Calculated properties

* TiSc2O5 (space group Cmc21, No. 36): the Bethe-Salpeter equation (on r2SCAN's bands) lowest singlet exciton binding energy from the Bethe–Salpeter equation 0.963 eV, E(first bright exciton) − E(S_1) 3 meV, energy spacing from the lowest singlet exciton (S_1) to the first nondark one 3 meV, first bright exciton's total oscillator strength 0.26 per nm³, f_osc (first bright exciton, optimal polarization) 0.8 per nm³, energy of the lowest singlet exciton relative to the lowest triplet 204.3 meV
* Sn15InMg16O48 (space group R3, No. 146): r2SCANh (remark: the magnetic order is undecided) net magnetization 0.0 Bohr magnetons per atom
* Ba2NbO4 (space group I4/mmm), neutral O vacancy: r2SCAN change in total cell magnetization due to one vacancy 0.32 μ_B
* Zr2HfC2 (space group C2/m, No. 12): r2SCAN volume per atom 15 A^3/atom
* PtPd5Si (space group P4/mmm, No. 123), (201)-oriented surface: r2SCAN surface formation energy 1.7 J/m²
* Bi3Ni4ScO12 (space group P1), (001) surface: r2SCAN+U+rVV10 (remark: may be polar) surface formation energy 1.2 J/m²
* Ca2GaPN4 (space group I-4), (100) surface: r2SCAN surface formation energy 1.6 J/m²
* MgGaO4B (space group Pnma, No. 62): r2SCAN shear modulus 82 GPa, modulus of elasticity 210 GPa
* CeFe6Ga6 (space group Immm): r2SCAN maximum magnetic moment on an individual atom 2.66 μ_B, saturation magnetization 0.84 T, Fermi-level spin polarization magnitude 4 %
* SrCO (space group I4mm): r2SCAN enthalpy of formation -0.9 eV per atom
* beta-vanadium(V) oxide (space group P21/m, No. 11): r2SCAN+D4 enthalpy of formation -2.5 eV per atom [experiment: V2O5 (Pmmn): formation enthalpy = -1551 kJ/mol (powder, 298 K, standard enthalpy quoted from the CRC Handbook)]
* AlPd3 (space group Pm-3m, No. 221): r2SCAN bulk modulus B 182 GPa